Calculated properties

orthorhombic GeMoSi (Pnma), +1.2% biaxial strain in the (001) plane
functional: PBEsol
unit-cell edge length a: 6.274 Å
lattice constant b: 3.405 Å
lattice constant c: 8.441 Å
mass density: 7.245 g/cm^3
nearest-neighbor distance averaged over all atoms: 2.543 Å
shortest bond length from Ge to its first coordination sphere: 2.513 Å

ZrO2 (P42/nmc), -0.8% biaxial strain in the (001) plane
functional: PBEsol
unit-cell edge length a: 3.558 Å
lattice constant c: 5.195 Å
mass density: 6.222 g/cm^3
nearest-neighbor distance averaged over all atoms: 2.069 Å
shortest bond length from O to its first coordination sphere: 2.069 Å
distance from O to its farthest first-shell neighbor: 2.069 Å
experiment: unstrained ZrO2 (tetragonal, P42/nmc): a = 5.11 Å (face-centred fluorite-type cell), density = 6.05 g/cm³ (ceramic, Y2O3-stabilised (Y-TZP))

MoSSe, ultrathin sheet
functional: PBEsol
unit-cell edge length a: 3.203 Å
lattice constant b: 5.537 Å
nearest-neighbor distance averaged over all atoms: 2.430 Å
vertical distance between the top and bottom atoms: 3.429 Å
shortest bond length from Mo to its first coordination sphere: 2.385 Å
distance from Mo to its farthest first-shell neighbor: 2.520 Å

orthorhombic CuNi2O5Sr2 (Cmmm)
functional: PBE+U
unit-cell edge length a: 3.954 Å
lattice constant b: 19.39 Å
lattice constant c: 3.517 Å

tetragonal K2NbO6Ta (P4mm), -0.8% biaxial strain in the (001) plane
functional: PBE
unit-cell edge length a: 3.979 Å
lattice constant c: 8.317 Å
mass density: 5.649 g/cm^3
nearest-neighbor distance averaged over all atoms: 2.106 Å
shortest bond length from O to its first coordination sphere: 1.863 Å
distance from O to its farthest first-shell neighbor: 1.998 Å

orthorhombic ordered Sn0.25Si0.25Ge0.5 (Pmm2)
functional: PBEsol
unit-cell edge length a: 5.193 Å
lattice constant b: 5.227 Å
lattice constant c: 2.909 Å
mass density: 6.143 g/cm^3
nearest-neighbor distance averaged over all atoms: 2.676 Å

orthorhombic NiRu3 (Cmc21)
functional: PBE
unit-cell edge length a: 8.488 Å
lattice constant b: 5.329 Å
lattice constant c: 4.651 Å
mass density: 11.43 g/cm^3
nearest-neighbor distance averaged over all atoms: 2.618 Å
shortest bond length from Ni to its first coordination sphere: 2.621 Å

LiF (Fm-3m), at 5 GPa
functional: r2SCAN
unit-cell edge length a: 3.907 Å
mass density: 2.889 g/cm^3
nearest-neighbor distance averaged over all atoms: 1.953 Å
shortest bond length from Li to its first coordination sphere: 1.953 Å
distance from Li to its farthest first-shell neighbor: 1.953 Å
dilatation ΔV/V: -5.325 %
experiment: LiF (cubic, Fm-3m) at ambient pressure: a = 4.017 Å (298 K); LiF (rock-salt, Fm-3m) at ambient pressure: density = 2.6 g/cm³

SnCdO2 (P4mm)
functional: PBE+D3(BJ)
unit-cell edge length a: 3.967 Å
lattice constant c: 4.327 Å
mass density: 6.418 g/cm^3
nearest-neighbor distance averaged over all atoms: 2.220 Å
shortest bond length from O to its first coordination sphere: 2.213 Å
distance from O to its farthest first-shell neighbor: 2.243 Å

MgH4O2Cl2 (C2/m)
functional: PBE
unit-cell edge length a: 8.001 Å
lattice constant b: 8.492 Å
lattice constant c: 3.719 Å
mass density: 1.786 g/cm^3
nearest-neighbor distance averaged over all atoms: 1.373 Å
conventional unit cell angle β: 105.0 °
experiment: a = 7.389, b = 8.55, c = 3.649 Å (powder, on the paper's own axes)

orthorhombic Cu5MnTm (Pnma)
functional: PBE
unit-cell edge length a: 8.093 Å
lattice constant b: 4.967 Å
lattice constant c: 10.20 Å

DyCr2BAs (Cmcm)
functional: PBE
unit-cell edge length a: 3.840 Å
lattice constant b: 10.59 Å
lattice constant c: 7.327 Å